First-principles data

We ran DFT-PBEsol on Hf2HF [P-4m2] (P = 6 GPa) and found that its cell volume per atom is 13 A^3/atom.
When KVO2 [P4/mmm] is calculated with DFT-PBEsol, the E_f is -1.0 eV/atom.
We ran PET-OMat-S (machine-learned potential) on Ta3NiSi4 [Pm] and found that its cell volume per atom is 15 A^3/atom.
We ran PET-OMAD-S (machine-learned potential) on Ta4MoC5 [C2/m] and found that its wavenumber of the lowest-lying optical phonon at the Brillouin zone centre (negative if imaginary) is -50.33 1/cm.
We ran DFT-PBE on wurtzite CdTe [P63mc] (relaxed from Cmc2_1) and found that its E_f is -0.5 eV/atom. Experiment gives CdTe (zincblende, F-43m) a formation enthalpy of -100.8 kJ/mol, or -0.5224 eV/atom (300 K).
When AgHgAsTe3 [Cc] is calculated with DFT-PBEsol, the E_f is 0.0 eV/atom.
We ran DFT-PBEsol on Rb4AgFeF8 [C2/m] (-1% uniaxial deformation along [010]) (remark: not the ground state) and found that its cell volume per atom is 18 A^3/atom.
We ran DFT-PBE on ZrNbC2 [P4/mmm] and found that its cell volume per atom is 12 A^3/atom.
We ran PW91 on Pt7GeSi [P3m1] and found that its calculated band gap E_g is 0.0 eV.
We ran AM05 on ZrC [R-3m] and found that its density of states within about 0.2 eV of the Fermi energy is 0.532 states/eV per atom.
We ran DFT-r2SCAN on PVO4 [Cmmm] (remark: not the ground state; doubtful) and found that its cell volume per atom is 9 A^3/atom. Experimentally, PVO4 (Cmcm) has a volume of 10.65 Å³/atom (diffraction).
We ran DFT-PBE on Al4AsN3 [P-43m] and found that its E_f is -0.8 eV/atom.
We ran MACE-MPA-0+D3(BJ) (machine-learned potential) on cubic perovskite CsCaF3 [Pm-3m] and found that its cell volume per atom is 19 A^3/atom.
We ran DFT-PBEsol on ScInAl2O6 [P-3m1] (at 3 GPa) and found that its (V − V_0)/V_0 is -1.431 %.
When alpha-Ge3N4 (+3.6% uniaxial deformation along [0001]) is calculated with PBE+D3(BJ), the m_h* (harmonic average over directions) is 1.553 mₑ.
We ran DFT-PBEsol on MnCdTe2 [R3m] (P = 1 GPa) (remark: not the ground state) and found that its cell volume per atom is 32 A^3/atom.